Simulation summary

| crystal | space group | system | experimental value | theory | remark | result |
|---|---|---|---|---|---|---|
| Sn7InNi4 | P-43m, No. 215 | - | - | SCAN | doubtful | density of states within about 0.4 eV of the Fermi level 0.386 states/eV per atom; energy of mixing from NiSn2 and NiIn2 in the Fm-3m structure -18.82 meV/atom |
| HgAg2GeSSe3 | Cm, No. 8 | - | - | HSE12s | - | computed band gap 0.88 eV |
| Mg3Zn2Se2Te3 | Imm2 | - | - | r²SCAN | doubtful | hole mass (harmonic mean over directions) 0.436 m_e |
| AgAu2Cu2 | C2/c, No. 15 | - | - | AM05 | doubtful: it includes the strain energy of another functional's geometry | energy of mixing from Au4Ag and Cu4Ag in the Immm structure -29.35 meV/atom |
| Al2ZnZr | Cmmm, No. 65 | - | - | HSE03+SOC | - | computed band gap 0.00 eV |
| BiFrCl6 | R-3, No. 148 | - | - | PET-MAD-S 1.6 (machine-learned potential) | without LO-TO splitting | top optical phonon 294 cm-1 |
| Zn3PbTe4 | P-43m, No. 215 | - | - | GGA-PBEsol | without LO-TO splitting | top optical phonon 163 cm-1 |
| RbTl2InBr4 | P2/m | - | - | GGA-PBEsol | doubtful | mean electron mass 0.33 m_e |
| TaNaO3 | R3c, No. 161 | - | TaNaO3 (Pnma): volume = 12.54 Å³/atom (diffraction) | r²SCAN | - | volume 11.8 Å³/atom |
| γ-Si3N4 | Fd-3m | +2.4% uniaxial strain along [001] | - | LAK | - | energy relative to the unstrained cell 6.595 meV/atom; uniaxial stress, positive in tension 10.63 GPa |
| Pb3SnSe3Te | R3m, No. 160 | - | - | r2SCAN+SOC | - | mean electron mass 0.57 m_e |
| Zr3N4 | R-3m, No. 166 | - | - | PBEsol on HSE06 bands + spin-orbit coupling | doubtful: a label or description may not fit the structure that was computed | electron mobility at 300 K (mean over directions) 41.84 cm²/(V s) |